First-principles data

HfNi4Zn2Ge [P4/mmm] by r2SCAN meta-GGA -> N(E) within ~0.2 eV of EF 0.522 states/eV per atom, G_VRH 54.47 GPa, polycrystalline Young's modulus (Hill) 147.6 GPa, elastic constant C11 272.4 GPa, elastic constant C12 81.04 GPa, elastic constant C13 156.1 GPa
SrPdCl6 [R-3] by DFT-LDA -> elastic constant C13 30.91 GPa, elastic constant C33 60.55 GPa, elastic constant C44 13.76 GPa, Voigt-Reuss-Hill Poisson ratio ν_VRH 0.381, polycrystalline longitudinal elastic wave velocity vl 3.952 km/s, shear sound speed (polycrystalline) 1.734 km/s
Ba3FeSn2O9 [P-3m1, No. 164], +1.6% uniaxial strain along [11-20] by GGA-PBEsol -> net magnetization 0.3 μ_B/atom
niobium gallium carbide MAX phase, +1% uniaxial strain along [0001], other dimensions held by r2SCAN meta-GGA -> average distance from each atom to its closest neighbor 2.353 angstrom, shortest center-to-vertex distance in the Ga coordination polyhedron 2.844 angstrom, largest Ga–ligand distance in the first coordination shell 3.138 angstrom
W2Ta2C3 [C2/m, No. 12] by HSE06 hybrid DFT -> calculated band gap 0.0 eV
Fe3Au5 [P2/m, No. 10], on the lattice of Fe3Ir5 by HSE06 hybrid DFT -> calculated band gap 0.0 eV
C11H7N [P2_1, No. 4], +1.5% biaxial strain in the (001) plane by r²SCAN+D4 (remark: doubtful: the cell isn't fully relaxed) -> cell volume per atom 10 Å3/atom; vs experiment: unstrained C11H7N (P21): volume 10.20 Å³/atom (100 K, diffraction)
Mg2N2S [C2/m, No. 12] by PET-OMat-S (machine-learned potential) -> E_f -0.6 eV/atom